According to hybrid DFT (HSE06), Mn4HfSc5 [P4/mmm] has an average volume per atom of 21.4 Å³ per atom. At the DFT (PBEsol) level, Hg5SnS6 [P2/m] shows an average volume per atom of 20.7 Å³ per atom. At the DFT (r2SCAN) level, Ga2AuPtLa [P4/nmm] shows an average volume per atom of 20.2 Å³ per atom. At the BEEF-vdW level, Mn4C2PSe [P-6m2] shows an average volume per atom of 11.3 Å³ per atom. According to PET-MAD-S 1.6 (machine-learned potential), Ta2TiZr3Ge4 [Amm2] has an average volume per atom of 17.8 Å³ per atom. According to MS0, TaNbC2 [P-6m2] (at 10 GPa) has an average volume per atom of 10.7 Å³ per atom. According to MACE-MPA-0 (machine-learned potential), AlAu2Cu5 [I4/mmm] has an average volume per atom of 13.8 Å³ per atom. According to PET-OMAD-S (machine-learned potential), Sn2HgMgSb4 [I-4] has an average volume per atom of 34.2 Å³ per atom. Experimentally, TiSe2 (P-3m1) has a volume of 21.80 Å³/atom (diffraction). According to rev-vdW-DF2, 1T-titanium diselenide [P-3m1] has an average volume per atom of 21.4 Å³ per atom. According to DFT (PBEsol), Rb2GeClBr5 [I4mm] (+0.8% (001) biaxial strain) has an average volume per atom of 31.1 Å³ per atom. In the lab, Ni3Sb (Pmmn) shows a volume of 13.02 Å³/atom (diffraction). At the DFT (r2SCAN) level, Ni3Sb [P63/mmc] shows an average volume per atom of 12.6 Å³ per atom. At the SG4 level, CdCu2SiSe2Te2 [Fmm2] shows an average volume per atom of 24.5 Å³ per atom. According to DFT (PBEsol), Pd7Mn3 [C2/m] (ferromagnetic (010) planes stacked antiferromagnetically) has an average volume per atom of 14.3 Å³ per atom. At the hybrid DFT (HSE06) level, ordered Ga0.25Sc0.75N [Imm2] shows an average volume per atom of 12.8 Å³ per atom. At the DFT (r2SCAN) level, HgLi2SiSe4 [Pmn21] shows an average volume per atom of 24.2 Å³ per atom. At the PET-OMat-S (machine-learned potential) level, Co3Sr [R-3m] shows an average volume per atom of 18.8 Å³ per atom. In experiments on C32H34N2O2S2 (P-1) at ambient pressure, the volume is 9.44 Å³/atom (173 K, diffraction). At the DFT-LDA level, C32H34N2O2S2 [P-1] (pressurized to 1.5 GPa) shows an average volume per atom of 7.7 Å³ per atom. At the MACE-MPA-0 (machine-learned potential) level, K2H4SnS2O10 [P-1] shows an average volume per atom of 14.2 Å³ per atom. At the GFN1-xTB (tight binding) level, AlGa2In5N8 [P3m1] shows an average volume per atom of 15.5 Å³ per atom. At the DFT (PBEsol) level, CeCuPb [P63/mmc] shows an average volume per atom of 23.0 Å³ per atom. At the EAM (force field) level, Al2Ta5W [P-4m2] shows an average volume per atom of 18.2 Å³ per atom. According to MACE-MPA-0 (machine-learned potential), AgGdSe2 [I41md] (pressurized to 6 GPa) has an average volume per atom of 22.8 Å³ per atom. According to Stillinger-Weber (force field), ZnHg5S4TeSe [Pm] has an average volume per atom of 26.0 Å³ per atom. According to GFN1-xTB (tight binding), SnSi5 [R32] has an average volume per atom of 23.2 Å³ per atom.